Rb2IrF6 (P-3m1): theory against experiment

Lattice constant a
- calculated, DFT (PBE): 6.086 Å
- lab: 5.972 Å (296 K, diffraction)
- lab: 5.978 Å (trigonal, powder, 295 K, synchrotron XRPD)

Volume
- calculated, SevenNet-0 (machine-learned potential): 17.71 Å³/atom
- calculated, DFT (PBE): 17.71 Å³/atom
- calculated, DFT (r2SCAN): 16.25 Å³/atom
- lab: 16.45 Å³/atom (296 K, diffraction)

Lattice constant c
- calculated, DFT (PBE): 4.971 Å
- lab: 4.799 Å (trigonal, powder, 295 K, synchrotron XRPD)
- lab: 4.79 Å (hexagonal, X-ray powder diffraction)
- lab: 4.794 Å (296 K, diffraction)